AuSn2Sb2 (C222) by DFT-r2SCAN -> length of lattice vector a 6.406 Å, lattice constant b 12.40 Å, lattice constant c 6.654 Å, crystallographic density Dx 8.518 g/cc
Cs2S3 (Cmc21), -2% biaxial strain in the (010) plane by DFT-PBEsol -> length of lattice vector a 7.412 Å, lattice constant b 11.20 Å, lattice constant c 7.776 Å, crystallographic density Dx 3.726 g/cc, average distance from each atom to its closest neighbor 2.606 Å, minimum first-shell distance around S 2.090 Å [measured: Cs2S3 (Cmc21): a = 7.712, b = 10.939, c = 8.111 Å (diffraction, on the paper's own axes); unstrained Cs2S3 (Cmc21): density = 3.47 g/cm³]
BaSrMn2O6 (P-6m2), -1.2% uniaxial strain along [1-100] by DFT-r2SCAN (remark: not the ground state) -> length of lattice vector a 5.545 Å, lattice constant c 4.863 Å, crystallographic density Dx 5.480 g/cc, average distance from each atom to its closest neighbor 2.073 Å, minimum first-shell distance around Mn 1.897 Å, longest center-to-vertex distance in the Mn coordination polyhedron 1.903 Å
Pb4SnSeTe4 (R3m) by DFT-PBEsol -> length of lattice vector a 4.484 Å, lattice constant c 54.93 Å, crystallographic density Dx 8.004 g/cc, average distance from each atom to its closest neighbor 3.152 Å
VHf2NbC4 (Pmmm), -2% biaxial strain in the (001) plane by DFT-r2SCAN -> length of lattice vector a 3.118 Å, lattice constant b 4.389 Å, lattice constant c 6.423 Å, crystallographic density Dx 10.37 g/cc, average distance from each atom to its closest neighbor 2.195 Å, minimum first-shell distance around V 2.195 Å
ordered Sc0.75In0.25N (R-3m), +0.8% biaxial strain in the (0001) plane by DFT-PBE -> length of lattice vector a 3.266 Å, lattice constant c 31.33 Å, crystallographic density Dx 5.264 g/cc, average distance from each atom to its closest neighbor 2.279 Å, minimum first-shell distance around N 2.258 Å, longest center-to-vertex distance in the N coordination polyhedron 2.340 Å
Ta3WS8 (Imm2), -1.2% biaxial strain in the (010) plane by PBE+D3(BJ) -> length of lattice vector a 3.229 Å, lattice constant b 23.56 Å, lattice constant c 5.596 Å, crystallographic density Dx 7.671 g/cc, average distance from each atom to its closest neighbor 2.436 Å, minimum first-shell distance around S 2.415 Å
K3Ag2MnF9 (P4/mmm) by PBE+U -> length of lattice vector a 4.325 Å, lattice constant c 13.23 Å
GeBi2I2 (R-3m) by PBE+D3(BJ) -> length of lattice vector a 4.302 Å, lattice constant c 31.37 Å, crystallographic density Dx 7.375 g/cc, average distance from each atom to its closest neighbor 3.058 Å, minimum first-shell distance around I 3.258 Å, longest center-to-vertex distance in the I coordination polyhedron 3.258 Å
HfZr2O6 (I4/mmm) by DFT-PBEsol -> length of lattice vector a 3.572 Å, lattice constant c 15.15 Å, crystallographic density Dx 7.849 g/cc, average distance from each atom to its closest neighbor 2.184 Å, minimum first-shell distance around Zr 2.190 Å, longest center-to-vertex distance in the Zr coordination polyhedron 2.192 Å
Ba2TiPbO6 (Amm2) by DFT-r2SCAN -> length of lattice vector a 8.177 Å, lattice constant b 5.950 Å, lattice constant c 6.007 Å, crystallographic density Dx 7.110 g/cc, average distance from each atom to its closest neighbor 2.136 Å
TiVSi (R3m), at 12 GPa by DFT-PBEsol -> length of lattice vector a 6.707 Å, lattice constant c 13.11 Å, crystallographic density Dx 4.952 g/cc, average distance from each atom to its closest neighbor 2.366 Å, minimum first-shell distance around Ti 2.374 Å, longest center-to-vertex distance in the Ti coordination polyhedron 2.736 Å
ordered K0.5Na1.5Ga3 (I4mm), -3% biaxial strain in the (001) plane by DFT (LDA) -> length of lattice vector a 5.688 Å, lattice constant c 13.49 Å, crystallographic density Dx 4.004 g/cc, average distance from each atom to its closest neighbor 2.684 Å, minimum first-shell distance around Ga 2.297 Å, longest center-to-vertex distance in the Ga coordination polyhedron 3.176 Å
BaCaTi2O6 (Pmm2) by DFT-PBEsol -> length of lattice vector a 3.893 Å, lattice constant b 7.774 Å, lattice constant c 4.037 Å, crystallographic density Dx 5.016 g/cc, average distance from each atom to its closest neighbor 2.032 Å
TiNiGe (Pnma), +1.2% biaxial strain in the (010) plane by DFT-PBEsol -> length of lattice vector a 6.253 Å, lattice constant b 3.667 Å, lattice constant c 7.160 Å, crystallographic density Dx 7.251 g/cc, average distance from each atom to its closest neighbor 2.429 Å, minimum first-shell distance around Ni 2.346 Å [measured: TiNiGe (Pnma): a = 6.244, b = 3.747, c = 7.147 Å (powder, experimental cell quoted from ICSD 53862, on the paper's own axes); unstrained TiNiGe (NiTiSi type, Pnma): density = 7.11 g/cm³ (293 K, X-ray density, X-ray diffraction)]
LiNiO2 (C2/m), at 10 GPa by DFT-PBEsol -> length of lattice vector a 4.868 Å, lattice constant b 2.811 Å, lattice constant c 5.566 Å, crystallographic density Dx 5.239 g/cc, average distance from each atom to its closest neighbor 1.951 Å, ⟨d⟩ from the Ni site to its 4 NNs 1.924 Å [measured: LiNiO2 (R-3m) at ambient pressure: density = 4.8 g/cm³]
InNa3Se2 (Pmmm), at 0.5 GPa by DFT-r2SCAN -> length of lattice vector a 4.082 Å, lattice constant c 8.348 Å, longest center-to-vertex distance in the Se coordination polyhedron 2.966 Å
NbV2Si6 (C222), at 6 GPa by DFT-PBEsol -> length of lattice vector a 4.598 Å, lattice constant b 7.900 Å, lattice constant c 6.357 Å, crystallographic density Dx 5.226 g/cc, average distance from each atom to its closest neighbor 2.470 Å, minimum first-shell distance around V 2.468 Å
Na4TeO5 (P-1), at 16 GPa by DFT-PBE -> length of lattice vector a 5.468 Å, lattice constant b 5.404 Å, lattice constant c 8.200 Å, crystallographic density Dx 4.648 g/cc, average distance from each atom to its closest neighbor 2.044 Å, minimum first-shell distance around O 1.898 Å [measured: Na4TeO5 (P-1): a = 5.563, b = 5.714, c = 8.462 Å (on the paper's own axes)]
AuInI4 (R-3m) by PBE+D3(BJ) -> length of lattice vector a 4.219 Å, lattice constant c 78.29 Å, crystallographic density Dx 6.764 g/cc, average distance from each atom to its closest neighbor 3.009 Å
MgTiO3 (P4mm), at 2.5 GPa by DFT-r2SCAN -> length of lattice vector a 3.679 Å, lattice constant c 4.425 Å, crystallographic density Dx 3.332 g/cc, average distance from each atom to its closest neighbor 1.874 Å, minimum first-shell distance around Mg 2.046 Å, longest center-to-vertex distance in the Mg coordination polyhedron 2.046 Å [measured: MgTiO3 (R-3) at ambient pressure: density = 4 g/cm³]
Li3CuB4C4 (P2/m) by DFT-PBE -> length of lattice vector a 4.769 Å, lattice constant b 2.765 Å, lattice constant c 7.465 Å, crystallographic density Dx 3.016 g/cc, average distance from each atom to its closest neighbor 1.802 Å, β (conventional cell) 100.7 °
Ti2Pt2GeSi (P-4m2) by DFT-PBEsol -> length of lattice vector a 4.155 Å, lattice constant c 5.883 Å, crystallographic density Dx 9.589 g/cc, average distance from each atom to its closest neighbor 2.538 Å, minimum first-shell distance around Pt 2.522 Å, longest center-to-vertex distance in the Pt coordination polyhedron 2.570 Å
Ca4GeN4 (P21/c), +3% biaxial strain in the (010) plane by DFT-r2SCAN -> length of lattice vector a 9.509 Å, lattice constant b 5.941 Å, lattice constant c 11.44 Å, crystallographic density Dx 3.314 g/cc, average distance from each atom to its closest neighbor 2.128 Å, minimum first-shell distance around N 1.893 Å [measured: Ca4GeN4 (P21/c): a = 9.282, b = 6.043, c = 11.161 Å (on the paper's own axes)]
H2O (C2221) by PBE+D3(BJ) -> length of lattice vector a 4.340 Å, lattice constant b 7.131 Å, lattice constant c 6.612 Å, crystallographic density Dx 1.170 g/cc, average distance from each atom to its closest neighbor 1.082 Å, shortest interatomic distance involving H 1.015 Å [measured: a = 4.5, b = 7.8, c = 5.56 Å (diffraction, on the paper's own axes); H2O (ice, P63/mmc): density = 913 kg/m³ (273 K)]
Nb2TiRe (P2/m), -2.4% biaxial strain in the (001) plane by DFT-PBEsol -> length of lattice vector a 2.740 Å, lattice constant b 4.407 Å, lattice constant c 5.356 Å, crystallographic density Dx 10.97 g/cc, average distance from each atom to its closest neighbor 2.717 Å, minimum first-shell distance around Ti 2.740 Å
Cd2Zn6S6TeSe (Pm), +3% biaxial strain in the (100) plane by DFT-PBEsol -> length of lattice vector a 6.684 Å, lattice constant b 4.072 Å, lattice constant c 13.62 Å, crystallographic density Dx 4.629 g/cc, average distance from each atom to its closest neighbor 2.396 Å, minimum first-shell distance around Te 2.566 Å
PbSi3C4 (P3m1), -0.75% uniaxial strain along [11-20] by DFT-PBE -> length of lattice vector a 3.243 Å, lattice constant c 10.82 Å, crystallographic density Dx 5.747 g/cc, average distance from each atom to its closest neighbor 1.922 Å, minimum first-shell distance around Pb 2.147 Å, longest center-to-vertex distance in the Pb coordination polyhedron 2.319 Å
Cd2SSe (R3m) by DFT (LDA) -> length of lattice vector a 4.168 Å, lattice constant c 20.46 Å, crystallographic density Dx 5.436 g/cc, average distance from each atom to its closest neighbor 2.527 Å
Li2Ag2Sn2Sb3As (Fmm2), -0.8% biaxial strain in the (100) plane by DFT-PBE -> length of lattice vector a 9.329 Å, lattice constant b 9.343 Å, lattice constant c 12.38 Å, crystallographic density Dx 5.584 g/cc, average distance from each atom to its closest neighbor 2.713 Å, minimum first-shell distance around Li 2.743 Å
PdCu5Sn2 (Pm), -0.5% uniaxial strain along [100] by DFT-r2SCAN -> length of lattice vector a 4.749 Å, lattice constant b 4.392 Å, lattice constant c 5.518 Å, crystallographic density Dx 9.545 g/cc, average distance from each atom to its closest neighbor 2.629 Å, minimum first-shell distance around Cu 2.571 Å
hexagonal InGaO3 (P63/mmc), +3% uniaxial strain along [0001] by DFT-PBEsol -> length of lattice vector a 3.300 Å, lattice constant c 12.43 Å, crystallographic density Dx 6.588 g/cc, average distance from each atom to its closest neighbor 2.005 Å, minimum first-shell distance around O 1.906 Å, longest center-to-vertex distance in the O coordination polyhedron 2.200 Å [measured: unstrained InGaO3 (P63/mmc): a = 3.31, c = 12.039 Å (diffraction)]